1. K2MgF4 [I4/mmm]: a hybrid's calculation of manganese's light (HSE06 ΔSCF on r2SCAN+U's structure, scaled to measurement) photon energy of Mn(II) emission 1.996 eV
2. Nd₂Nb₃Si₄ [P2₁/c]: r²SCAN density 6.63 g/cm³, energy above the convex hull of competing phases -2 meV/atom, density of states at the Fermi level 0.51 per eV per atom
3. HfNb₂C₂ [R3̄m], (0001) surface plane: r2SCAN+rVV10 work function 4.8 eV
4. Zr7Pt10 [Cmce]: r²SCAN V/N 18 Å³/atom
5. V₂SiO₄ [Pnma], neutral Si vacancy (Vac_Si), silicon-rich environment: r²SCAN formation energy 1.8 eV
6. Ti₅OsNb₁₈O₃₆ [P3]: r2SCAN+U density 5.65 g/cm³, energy above the convex hull of competing phases 91 meV/atom
7. Rb₂CuF₅ [Pnma]: r²SCAN density 4.34 g/cm³, energy above the convex hull of competing phases -33 meV/atom, atomization energy per atom 3.68 eV/atom
8. O1-NiO₂ [P3̄m1]: r2SCAN+U+rVV10 formation energy from the elements -0.7 eV/atom